Simulation summary

crystal	space group	method	result	experiment
monoclinic Li3AlS3	C2/m	r2SCAN+rVV10	crystallographic density D_x 1.93 g cm⁻³; formation energy with respect to competing phases 47 meV/atom; atomisation energy per atom 3.99 eV per atom	-
SrAcCrO4	I4mm	r2SCAN+U	largest site-resolved magnetic moment 2.35 Bohr magnetons; magnetization 0.00 T; ferromagnetic stabilization energy relative to the lowest competing magnetic order -76 meV per magnetic atom	-
tetragonal RbBrF2	I4/mcm	r2SCAN+rVV10	E_form -1.83 eV per atom	-
NaMn2FeO6	Cm	PBE	E_form -1.59 eV per atom	-
orthorhombic BaMgAu	Pnma	PBE	crystallographic density D_x 6.63 g cm⁻³; formation energy with respect to competing phases -23 meV/atom; atomisation energy per atom 2.71 eV per atom; total DOS at the Fermi energy 0.79 per eV per atom	-
cubic NbOsSb	F-43m	PBE	crystallographic density D_x 11.13 g cm⁻³; formation energy with respect to competing phases -48 meV/atom; atomisation energy per atom 6.28 eV per atom	-
CuSb2As2I	P-1	r2SCAN	magnetic moment per atom 0.00 μ_B/atom	-
MnRhSi	Pnma	PBEsol+DMFT at 600 K with a fixed double counting	relative DMFT spectral weight of the magnetic ions at the poorer gap edge (taken as 0 for no gap or a gap set by a wide band) 0.0 %; mean persistent Mn moment (DMFT) 3.4 Bohr magnetons	-
hexagonal AcCl3	P63/m	G₀W₀@r2SCAN, before the exciton	computed fundamental gap from G0W0 without electron–hole interaction 7.73 eV	-
Li2MnN2	Ibam	r2SCAN+rVV10	computed min. direct gap 0.80 eV	-
Cu4B12S7	I41	r2SCANh	magnetic moment per atom 0.00 μ_B/atom	-
tetragonal scheelite BiVO4	-	r2SCAN	shear modulus of elasticity 46.9 GPa; elastic modulus (E) 127 GPa	-
orthorhombic ErIr2B2	Fddd	PBE	incompressibility 200 GPa	-
InAlP2	I-42d	r2SCANh	computed min. direct gap 2.45 eV; crystallographic density D_x 3.71 g cm⁻³; formation energy with respect to competing phases 1 meV/atom	Al0.5In0.5P (alloy, F-43m): smallest direct gap = 2.69 eV (film, 5 K)
Tl2AgGaF6	R-3	HSE06	computed min. direct gap 4.76 eV	-
tetragonal Mn2CrO6	P42/mnm	PBE	shear modulus of elasticity 111 GPa; elastic modulus (E) 285 GPa	-